{"compound": "PdSe", "space_group": "P42/m", "method": "DFT-HSE06", "calculated direct gap Eg^dir [eV]": 0.69, "calculated band gap in the presence of spin-orbit coupling [eV]": 0.28, "measured": "band gap = 0.2 eV (B34, polycrystal, thermal gap, n-type)"}
{"compound": "orthorhombic Hf10Ge4Si8SbTe", "space_group": "Pmm2, #25", "method": "DFT-r2SCAN", "elastic shear modulus [GPa]": 84, "Young's modulus (Y) [GPa]": 207}
{"compound": "(10-14)-oriented rhombohedral Ba9Pd6O2 surface", "space_group": "R3, #146", "method": "DFT-r2SCAN", "surface energy γ [J/m²]": 0.51}
{"compound": "(211)-oriented orthorhombic BaAl2Te4 surface", "space_group": "Fddd, #70", "method": "r²SCAN+rVV10", "surface energy γ [J/m²]": 0.44}
{"compound": "rhombohedral Mg2InSbO6", "space_group": "R3, #146", "system": "H_i", "method": "the study of a defect in DD-RSH-CAM (with r²SCAN+rVV10's lattice and size correction)", "formation energy of interstitial H⁺ with the Fermi level at the valence band maximum (DD-RSH-CAM, H2 gas reference) [eV]": -3.20}
{"compound": "monoclinic Rh2SbTe3", "space_group": "Pc, #7", "method": "DFT-r2SCAN", "net spin moment [μB/atom]": 0.00}
{"compound": "beta-NdIr2Si2", "method": "DFT-r2SCAN", "elastic shear modulus [GPa]": 73, "Young's modulus (Y) [GPa]": 193}
{"compound": "rhombohedral NaCa3Zr4N8", "space_group": "R-3m, #166", "system": "V_N⁰, N-rich chemical potentials", "method": "DFT-r2SCAN", "energy of formation [eV]": -0.67}
{"compound": "trigonal Na2Hf6P3Te6", "space_group": "P-31m, #162", "method": "r²SCAN+rVV10", "D_calc [g/cm3]": 7.85, "E_hull (compound itself excluded from the hull) [meV/atom]": -24, "cohesive energy [eV/atom]": 5.21, "electronic DOS g(EF) [per eV per atom]": 0.27}
{"compound": "monoclinic CuGeO3", "space_group": "P21/m, #11", "method": "r²SCAN+U+rVV10", "elastic shear modulus [GPa]": 41, "Young's modulus (Y) [GPa]": 104}
{"compound": "(100)-oriented monoclinic KLa(O2)2 surface", "space_group": "C2/m, #12", "method": "r²SCAN+rVV10", "semi-local DFT ionization potential (IP) [eV]": 5.16, "semilocal electron affinity χ = E_vac − EC [eV]": 1.46}
{"compound": "tetragonal La6Pt4Sn3", "space_group": "I4/mcm, #140", "method": "DFT-r2SCAN", "D_calc [g/cm3]": 9.01, "E_hull (compound itself excluded from the hull) [meV/atom]": 38, "cohesive energy [eV/atom]": 5.42, "electronic DOS g(EF) [per eV per atom]": 0.80}
{"compound": "Hf5Ga3", "space_group": "P63/mcm", "method": "DFT-r2SCAN", "volume [Å^3/atom]": 19.4, "measured": "volume = 19.48 Å³/atom (diffraction)"}
{"compound": "Sn2O2Br", "space_group": "I4/mmm", "method": "r²SCAN+rVV10", "elastic shear modulus [GPa]": 28, "Young's modulus (Y) [GPa]": 73}
{"compound": "PbCu12Zn6Ge5S24", "space_group": "P1", "method": "r²SCANh", "calculated Eg [eV]": 0.35}
{"compound": "orthorhombic PdCu8Sn3", "space_group": "Cmcm, #63", "method": "DFT-r2SCAN", "D_calc [g/cm3]": 9.40, "E_hull (compound itself excluded from the hull) [meV/atom]": 46, "cohesive energy [eV/atom]": 3.79, "electronic DOS g(EF) [per eV per atom]": 0.29}
{"compound": "triclinic Ba24Mo7PoO48", "space_group": "P-1, #2", "method": "r²SCANh", "net spin moment [μB/atom]": 0.00}
{"compound": "orthorhombic ScGaTe3", "space_group": "Cmc21, #36", "system": "H_i", "method": "the study of a defect (r²SCAN+rVV10, against HSE06's band edges)", "E_form (mid-gap Fermi level, growth conditions favoring the defect) [eV]": 1.53}
{"compound": "pyrite-type SnO2", "space_group": "Pa-3, #205", "method": "a fit to the RPA's screening (on r²SCAN's bands)", "range-separation parameter [Å⁻¹]": 1.47}
{"compound": "NaScSi2O6 pyroxene", "method": "DFT-r2SCAN", "calculated Eg [eV]": 5.64}
{"compound": "monoclinic NaNi2AlO6", "space_group": "P2/m, #10", "method": "r²SCAN+U+rVV10", "B0 [GPa]": 70}
{"compound": "ZrPtAu", "space_group": "P-4m2", "method": "DFT-r2SCAN", "D_calc [g/cm3]": 14.83, "E_hull (compound itself excluded from the hull) [meV/atom]": 20, "cohesive energy [eV/atom]": 5.89, "electronic DOS g(EF) [per eV per atom]": 0.31}
{"compound": "hexagonal Mg2Sc2Te5", "space_group": "P63/mmc, #194", "method": "r²SCAN+rVV10", "B0 [GPa]": 36}
{"compound": "monoclinic Na3Cd2SbO6", "space_group": "C2/m, #12", "system": "H_i", "method": "the study of a defect in DD-RSH-CAM (with r²SCAN's lattice and size correction)", "formation energy of interstitial H⁺ with the Fermi level at the valence band maximum (DD-RSH-CAM, H2 gas reference) [eV]": -2.79}